1. rhombohedral ordered Ge0.25Si0.75 [#166]: r2SCAN+rVV10 volume 20.6 Å3/atom
2. cubic Pt [#225]: DFT-LDA volume 14.7 Å3/atom; vs measured: volume 15.08 Å³/atom (diffraction)
3. AgAuSe2 [C2/m]: vdW-DF3-opt1 volume 22.1 Å3/atom
4. orthorhombic Cr3MnW2 [#38]: MACE-MPA-0 (machine-learned potential) volume 13.3 Å3/atom
5. trigonal AlB2P3 [#156], uniaxial strain ε = +1.5% along [0001]: OFR2 volume 14.6 Å3/atom
6. Li3N [Pm-3m], +2% uniaxial strain along [001]: BEEF-vdW volume 14.7 Å3/atom; vs measured: unstrained Li3N (P6/mmm): volume 11.36 Å³/atom (diffraction)
7. rhombohedral F6MgRh [#148]: r2SCAN meta-GGA volume 12.2 Å3/atom
8. tetragonal AlGa4MgNi6 [#139]: r2SCAN meta-GGA volume 12.1 Å3/atom
9. rhombohedral Cr3MoNb2 [#166]: DFT (PBEsol) volume 14.3 Å3/atom
10. Y3In3Bi2O14 [C2]: DFT (PBEsol) volume 13.3 Å3/atom
11. monoclinic AsB5Bi2P2 [#5], at p = 20 GPa: PET-OMat-S (machine-learned potential) volume 13.4 Å3/atom
12. TiTaAl2 [Pmmm]: PET-OMAD-S (machine-learned potential) volume 16.0 Å3/atom
13. MgS [F-43m]: DFT (PBEsol) volume 22.5 Å3/atom; vs measured: MgS (Fm-3m): volume 17.61 Å³/atom (diffraction)
14. trigonal C2HfNNb2 [#156]: PET-OMat-S (machine-learned potential) volume 11.6 Å3/atom
15. orthorhombic Al3NP2 [#44], at p = 20 GPa: HSE06 hybrid DFT volume 14.4 Å3/atom
16. tetragonal NiPtW [#107]: r2SCAN meta-GGA volume 13.8 Å3/atom
17. rhombohedral C4GeSi3Sn2 [#160]: r2SCAN meta-GGA volume 14.5 Å3/atom
18. Ag2ZnSnS2Te2 [Fmm2]: DFT-LDA volume 25.8 Å3/atom
19. monoclinic Ge [#11]: r2SCAN meta-GGA volume 23.6 Å3/atom; vs measured: Ge (Fd-3m): volume 22.63 Å³/atom (298 K, diffraction)
20. tetragonal Al3Ru4W [#123]: DFT (PBEsol) volume 13.5 Å3/atom
21. tetragonal Au6Cu [#123]: SevenNet-l3i5 (machine-learned potential) volume 18.8 Å3/atom
22. cubic Nb6RuSn [#200]: r2SCAN+SOC volume 17.8 Å3/atom
23. YCuNiB2C [I-4m2]: DFT-LDA volume 10.6 Å3/atom
24. tetragonal AuInY2 [#123]: r2SCAN meta-GGA volume 24.9 Å3/atom